First-principles data

Within GW (G0W0@r2SCAN), Bi2Te3SeCl8 in P1 is found to have a calculated band gap of 2.57 eV.

The neutral scandium vacancy (VSc) (site 3 of 3) in Al4Sc3YN8 in Cm (64-atom cell) was studied in HSE06, where its calculated widest gap near the Fermi level equals 2.060 eV and its calculated gap between filled and empty levels equals 0.000 eV.

Within PBEsol, substitutional titanium on the vanadium site (Ti(V)) in nickel orthovanadate in Cmce (1 in 4) is found to have a net spin moment of the cell of 11 μB and a largest spin moment on one atom of 1.460 μB.

The (010) surface of Sc6SbSe5 in C2/m (5.8 Å film) was studied in r2SCAN, where its surface energy equals 0.95 J/m².

lambda-manganese dioxide was studied in PBEsol (remark: not the ground state), where its volume equals 10.7 Å³ per atom. Measurements on MnO2 (P42/mnm) find a volume of 9.25 Å³/atom (diffraction).

Within r2SCAN+SOC, Ga substituting for V in C15 TaV2 in Fd-3m (1 in 16) is found to have a substitution energy of -0.89 eV.

Within PET-OMAD-S (machine-learned potential), the neutral platinum vacancy (VPt) (next to 8 Pt and 4 Ru) in PdPt6Ru in P4/mmm (32-atom cell, from the pure elements) is found to have a formation energy of 1.27 eV.

The neutral nickel vacancy (VNi) (next to 3 Co and 9 Ni) in Ni4Co in R-3m (35-atom cell, Co-rich) was studied in PBEsol, where its formation energy equals 1.83 eV.

Within TASK, the (110) surface of Ta2Ti in I4/mmm (9.3 Å film) is found to have a density of states within about 0.2 eV of the Fermi level of 1.303 states/eV per atom.

Within HSE06, substitutional zinc on the gold site (ZnAu) (next to 9 Au and 1 In) in InAu5 in P4/mmm (1 in 20) is found to have a substitution energy of -0.47 eV.

Within PBEsol, Ba2Bi2S5 in C2/m is found to have a volume of 29.4 Å³ per atom.

Pd4Sc2LaMg in R-3m was studied in PBEsol, where its density of states within about 0.2 eV of the Fermi level equals 0.668 states/eV per atom, its shear modulus (Hill average) equals 27.19 GPa, its Young's modulus (Hill average) equals 73.64 GPa, its elastic constant C11 equals 142.6 GPa, its elastic constant C12 equals 80.53 GPa and its elastic constant C13 equals 71.10 GPa.

The (010) surface of ZnBeSe2 in Pmn21 (7.6 Å film) was studied in PBEsol, where its electron affinity equals 3.13 eV.

Within r2SCAN, the (110) surface of AgMgCl3 in P21/m (13.1 Å film) (remark: doubtful: it includes the strain energy of another functional's geometry) is found to have a surface energy of 0.23 J/m².

Pb6STe5 in P-3m1 was studied in PET-OMat-S (machine-learned potential), where its formation energy equals -0.42 eV per atom.

Within PBEsol, S substituting for O (2-fold site) in MgVO3 in Cmcm (1 in 24) is found to have a net spin moment of the cell of 8 μB and a largest spin moment on one atom of 0.903 μB.

Within HSE06, substitutional cadmium on the zinc site (CdZn) in TiZnSiO5 in Cc (1 in 4) is found to have a substitution energy of 0.77 eV.

Within LDA, the (110) surface of CoNiCu3Al5 in P4mm (4.1 Å film) is found to have a net magnetic moment of 0.00 μB per atom.

Within r2SCAN+SOC, substitutional zirconium on the yttrium site (ZrY) (next to 3 Bi, 2 Ga and 10 Y) in Bi3Ga3Y10 in P-62m (1 in 20) is found to have a density of states within about 0.4 eV of the Fermi level of 0.632 states/eV per atom.

1T-NbS2 in P-3m1 was studied in rVV10, where its density of states within about 0.4 eV of the Fermi level equals 0.567 states/eV per atom.

Within HSE06, SrMg5S6 in C2/m is found to have a density of 2.904 g/cm³, a mean distance to the nearest neighbour of 2.559 Å, a lattice constant a of 6.552 Å, a lattice constant b of 11.37 Å, a lattice constant c of 6.538 Å and a β of the conventional cell of 109.5 °.

Within r2SCAN+SOC, SnTi3C in P4/mbm is found to have a volume of 15.1 Å³ per atom.

Re substituting for Ir in IrGe4 in P3121 (1 in 6) was studied in rev-vdW-DF2, where its density of states within about 0.4 eV of the Fermi level equals 0.314 states/eV per atom.

The (010) surface of PtNi3Si4 in P21/m (5.1 Å film) was studied in HSE06, where its calculated band gap equals 0.00 eV.

Within HSE06, Al2Ru3CoNb4 in C2 (remark: doubtful: the cell and its end members may not have kept one structure) is found to have an energy of mixing from Nb2Co2Al and Nb2Ru2Al in the Immm structure of 2.195 meV/atom.

TaCs2Cl6 in P-3m1 was studied in vdW-DF-C09, where its volume equals 28.0 Å³ per atom. Measurements on TaCs2Cl6 (Fm-3m) find a volume of 30.10 Å³/atom (200 K, diffraction).

Within HSE06, the (10-10) surface of Au4MgCa2Sr in R-3m (7.2 Å film) (remark: doubtful) is found to have a density of states within about 0.2 eV of the Fermi level of 0.447 states/eV per atom.

Within r2SCAN, Al5Ga2N7 in C2/m is found to have a calculated smallest direct gap of 3.872 eV.

Within PBEsol, substitutional rhodium on the magnesium site (RhMg) in antifluorite magnesium germanide (6.25% Rh) (remark: doubtful) is found to have a net spin moment of the cell of 0.162 μB and a largest spin moment on one atom of 0.054 μB.

Within HSE06, substitutional iridium on the cobalt site (IrCo) in CoLa4Mg in F-43m (1 in 4) is found to have a density of states within about 0.4 eV of the Fermi level of 0.780 states/eV per atom.

The (100) surface of Sn2Nb in I4/mmm (5.4 Å film) was studied in AM05 (remark: doubtful: it includes the strain energy of another functional's geometry), where its surface energy equals 1.43 J/m².

Within PET-MAD-S 1.6 (machine-learned potential), Cd3HgGe2Te8 in C2 is found to have a transverse speed of sound in a polycrystal of 1.439 km/s and an elastic Debye temperature of 145.6 K.